Computed values

Pt3Ni2 in C2/m by HSE06 => average volume per atom 14.1 Å³/atom
CdHg2Zn2Se5 in R3m by HSE06 => average volume per atom 26.8 Å³/atom
Co4NiAu in P4/mmm by PBEsol => average volume per atom 11.6 Å³/atom
Pb2Cl5F in I4mm by PET-MAD-S 1.6 (machine-learned potential) => average volume per atom 35.5 Å³/atom
Ba2ReH7 in Cm by PBEsol => average volume per atom 13.9 Å³/atom
Ta4Nb3W in P4/mmm by PET-OMat-S (machine-learned potential) => average volume per atom 18.0 Å³/atom
ScAgCd2 in Fm-3m, +1.6% biaxial strain in the (111) plane by TM => average volume per atom 19.7 Å³/atom
Sn3GeS4 in Pm by r²SCAN+rVV10 => average volume per atom 23.7 Å³/atom
In3ScAl2Sb6 in Pmm2 by HSE06 => average volume per atom 33.2 Å³/atom
RuRhPtAl3 in Amm2 by HSE06 => average volume per atom 13.4 Å³/atom
CaGe2O5 in P-1 by PBEsol => average volume per atom 11.4 Å³/atom [experimental value: volume 11.35 Å³/atom (diffraction)]
Sr4NiPtCu2P4 in Imm2, -2% biaxial strain in the (001) plane by r²SCAN+SOC => average volume per atom 20.2 Å³/atom
Ga3AlPAs3 in P3m1 by PBEsol => average volume per atom 22.0 Å³/atom
Ir4PdAuZn6 in I4/mmm, +2% uniaxial strain along [001] by r2SCAN => average volume per atom 13.9 Å³/atom
La2PtAl3 in R-3m by PBEsol => average volume per atom 20.6 Å³/atom
Lu2BiAsO8 in C2 by r2SCAN => average volume per atom 12.1 Å³/atom
Ba2ZrGeO6 in Fm-3m by r2SCAN => average volume per atom 13.2 Å³/atom
Cd4SSe2Te in R3m by HISS => average volume per atom 29.1 Å³/atom
Cd3HgSe4 in I-42m by WC => average volume per atom 28.3 Å³/atom
chalcopyrite CuBSe2 by PET-OMat-S (machine-learned potential) => average volume per atom 17.2 Å³/atom
Mg2Zn3S3Se2 in Cm by MACE-MPA-0 (machine-learned potential) => average volume per atom 22.8 Å³/atom
BaPbO3 in R-3 by r2SCAN => average volume per atom 17.5 Å³/atom [experimental value: BaPbO3 (C2/m): volume 15.47 Å³/atom (diffraction)]
Ca4Ga6O13 in I-43m by r2SCAN => average volume per atom 15.8 Å³/atom
CoNi5 in P-62m by HSE06 (remark: doubtful) => average volume per atom 11.1 Å³/atom